We ran AM05 on HfSi$_{2}$O$_{6}$ (space group C2) and found that its B$_{0}$ is 22 GPa.

When c-silicon is calculated with r2SCAN meta-GGA, the B$_{0}$ is 98 GPa. Experiment gives Si (Fd-3m) a bulk modulus of 98 GPa (isothermal).

When gamma′-AlCo$_{3}$ is calculated with DFT (PBE), the B$_{0}$ is 186 GPa.

We ran SevenNet-l3i5+D3(BJ) (machine-learned potential) on Ga$_{4}$TeSe$_{2}$S (space group P3m1) and found that its B$_{0}$ is 29 GPa.

When ScInAl2O6 (space group R3) is calculated with MACE-MPA-0 (machine-learned potential), the B$_{0}$ is 170 GPa.

We ran MACE-MPA-0 (machine-learned potential) on CoNiAl$_{2}$ (space group Fm-3m) and found that its B$_{0}$ is 177 GPa.

We ran DFT (PBEsol) on lonsdaleite (C) (space group P63/mmc) and found that its B$_{0}$ is 450 GPa. As measured, C (diamond, Fd-3m) has a bulk modulus of 442 GPa (ultrasonic measurement).

We ran PET-OMAD-S (machine-learned potential) on Cd$_{2}$ZnSeTe$_{2}$ (space group P3m1) and found that its B$_{0}$ is 46 GPa.

When AlIn$_{3}$AsSb$_{3}$ (space group R3m) is calculated with DFT (PBEsol), the B$_{0}$ is 47 GPa.

We ran MACE-MPA-0 (machine-learned potential) on Ti$_{7}$Ru$_{3}$Al$_{4}$ (space group P4mm) and found that its B$_{0}$ is 131 GPa.

We ran r2SCAN meta-GGA on wurtzite silicon carbide and found that its B$_{0}$ is 228 GPa. When SiC (phase not stated) is measured, the bulk modulus is 211 GPa.

We ran SevenNet-0 (machine-learned potential) on NiCoPd (space group P3m1) and found that its B$_{0}$ is 202 GPa.